DFT results

compound & symmetry & case & experiment & method & remark & result \\
\hline
rhombohedral ordered Ca$_{0.5}$Sr$_{0.5}$FI & R$\bar{3}$m & - & - & PBE+D3 & - & orientationally averaged effective hole mass (harmonic average) 0.676 m₀ \\
rhombohedral SnSc$_2$Te$_4$ & R$\bar{3}$m & - & - & rVV10 & - & orientationally averaged effective hole mass (harmonic average) 0.484 m₀; shear modulus (VRH average) 17.35 GPa; E$_{VRH}$ 44.25 GPa; elastic constant C$_{11}$ 65.52 GPa; elastic constant C$_{12}$ 20.59 GPa \\
TlAlH4 & I4/mcm & - & - & DFT-r2SCAN & doubtful: the gap is so narrow that the bands may be inverted & orientationally averaged effective hole mass (harmonic average) 0.389 m₀ \\
orthorhombic Ge$_2$CO$_6$ & C222 & - & - & DFT-PBE & doubtful & orientationally averaged effective hole mass (harmonic average) 3.111 m₀ \\
orthorhombic GaAl$_2$As$_3$ & Imm2 & -3.6% uniaxial strain parallel to [100] & - & DFT-PBEsol & - & orientationally averaged effective hole mass (harmonic average) 0.183 m₀; elastic strain energy 10.64 meV atom⁻¹; longitudinal stress in uniaxial tension (+) or compression (−) -4.174 GPa \\
LaAgTi2O6 & P4/mmm & - & - & DFT-PBE & doubtful & orientationally averaged effective hole mass (harmonic average) 1.506 m₀ \\
monoclinic ordered ZnGa$_{0.5}$Al$_{1.5}$O$_4$ & Cm & - & - & DFT-PBEsol & doubtful & orientationally averaged effective hole mass (harmonic average) 1.492 m₀ \\
orthorhombic ordered Zr$_{0.25}$Ti$_{0.75}$O$_2$ & C222 & -1% uniaxial strain parallel to [001] & - & DFT-PBE & doubtful & orientationally averaged effective hole mass (harmonic average) 2.652 m₀ \\
beta-Hg$_2$MoO$_4$ & - & +2.4% strain along the [001] axis, no transverse cell relaxation & - & DFT (LDA) & - & orientationally averaged effective hole mass (harmonic average) 0.745 m₀ \\
La3Si2N3O4 & Immm & +1.5% biaxial strain in the (001) plane & - & revTPSS & - & orientationally averaged effective hole mass (harmonic average) 0.941 m₀ \\
monoclinic ordered Si$_{2.5}$Ge$_{0.5}$N$_4$ & Pm & (001) biaxial strain, ε = +1.5% & - & DFT-PBE & - & orientationally averaged effective hole mass (harmonic average) 1.075 m₀; elastic strain energy 6.431 meV atom⁻¹; mean in-plane stress (negative in compression) 6.236 GPa \\
CdSn5S6 & Pm & -0.75% biaxial strain in the (010) plane & - & DFT (LDA) & - & orientationally averaged effective hole mass (harmonic average) 0.308 m₀ \\
monoclinic MgLa$_2$TiO$_6$ & P2$_1$/c & external pressure of 9 GPa & - & DFT-PBE & - & orientationally averaged effective hole mass (harmonic average) 1.142 m₀ \\
monoclinic ordered Ge$_{0.25}$Si$_{0.75}$O$_2$ & C2/m & (001) biaxial strain, ε = -0.5% & - & DFT-PBE & - & orientationally averaged effective hole mass (harmonic average) 1.320 m₀ \\
trigonal YAl$_3$B$_2$N$_6$ & P3m1 & - & - & DFT-PBE & - & orientationally averaged effective hole mass (harmonic average) 0.776 m₀ \\
SiO2 & P6222 & +0.5% uniaxial strain along [0001] & - & PBE+D3 & doubtful & orientationally averaged effective hole mass (harmonic average) 2.609 m₀ \\
orthorhombic ordered PbS$_{0.2}$Se$_{0.8}$ & Immm & +1.2% uniaxial strain parallel to [001] & - & DFT-r2SCAN & - & orientationally averaged effective hole mass (harmonic average) 0.142 m₀; elastic strain energy 0.748 meV atom⁻¹; longitudinal stress in uniaxial tension (+) or compression (−) 0.707 GPa \\
2H-WSe$_2$ & - & (0001) biaxial strain, ε = -1% & WSe2 (monolayer, P63/mmc): hole mass 0.45 m_e (monolayer, temperature dependence of Shubnikov-de Haas oscillation amplitude) & PBE+D3(BJ) & - & orientationally averaged effective hole mass (harmonic average) 0.885 m₀; elastic strain energy 3.048 meV atom⁻¹; mean in-plane stress (negative in compression) -2.426 GPa \\
trigonal Ge$_2$Y$_2$O$_5$ & P$\bar{3}$m1 & - & - & r²SCAN+rVV10 & doubtful & orientationally averaged effective hole mass (harmonic average) 1.416 m₀ \\
Pb2WTeO8 & I-4 & - & - & LAK & - & orientationally averaged effective hole mass (harmonic average) 1.644 m₀ \\
GeSi7 & Amm2 & +1% biaxial strain in the (100) plane & - & DFT-PBEsol & - & orientationally averaged effective hole mass (harmonic average) 0.193 m₀ \\
monoclinic ordered CdS$_{0.125}$Se$_{0.875}$ & Pm & +4.5% [100]/[010] shear strain & - & DFT (LDA) & - & orientationally averaged effective hole mass (harmonic average) 0.153 m₀; elastic strain energy 2.499 meV atom⁻¹; stress in shear 0.660 GPa \\
orthorhombic Si$_2$CO$_6$ & C222 & - & - & DFT-r2SCAN & doubtful & orientationally averaged effective hole mass (harmonic average) 2.426 m₀ \\
orthorhombic SI & Aea2 & - & - & r²SCAN+rVV10 & - & orientationally averaged effective hole mass (harmonic average) 0.644 m₀ \\
monoclinic PbCd$_5$S$_2$Se$_4$ & Cm & +0.75% uniaxial strain parallel to [010] & - & DFT (LDA) & doubtful & orientationally averaged effective hole mass (harmonic average) 0.865 m₀ \\
monoclinic Sc$_4$InAlN$_6$ & Cm & - & - & DFT-PBEsol & - & orientationally averaged effective hole mass (harmonic average) 0.608 m₀ \\
trigonal KAgCl$_2$ & P$\bar{3}$m1 & - & - & PW91 & - & orientationally averaged effective hole mass (harmonic average) 1.587 m₀; shear modulus (VRH average) 6.61 GPa; E$_{VRH}$ 18.43 GPa; elastic constant C$_{11}$ 37.91 GPa; elastic constant C$_{12}$ 23.95 GPa \\
Li2TiSiO5 & P4/nmm & +1.5% biaxial strain in the (001) plane & - & DFT-PBEsol & - & orientationally averaged effective hole mass (harmonic average) 1.468 m₀; elastic strain energy 2.682 meV atom⁻¹; mean in-plane stress (negative in compression) 2.913 GPa \\
monoclinic ordered Sc$_{0.375}$In$_{0.25}$Al$_{0.375}$N & Cm & - & - & DFT-PBE & - & orientationally averaged effective hole mass (harmonic average) 0.505 m₀ \\
rhombohedral Al$_4$C$_3$ & - & (0001) biaxial strain, ε = +3% & - & DFT-PBE & - & orientationally averaged effective hole mass (harmonic average) 0.674 m₀; elastic strain energy 25.17 meV atom⁻¹; mean in-plane stress (negative in compression) 10.88 GPa \\
trigonal ordered LiCl$_{0.25}$I$_{0.75}$ & P3m1 & - & - & DFT (LDA) & - & orientationally averaged effective hole mass (harmonic average) 0.800 m₀; shear modulus (VRH average) 4.89 GPa; E$_{VRH}$ 13.37 GPa; elastic constant C$_{11}$ 22.76 GPa; elastic constant C$_{12}$ 17.49 GPa \\
monoclinic MgCd$_2$Zn$_3$O$_6$ & Cm & - & - & DFT-PBEsol & - & orientationally averaged effective hole mass (harmonic average) 0.356 m₀ \\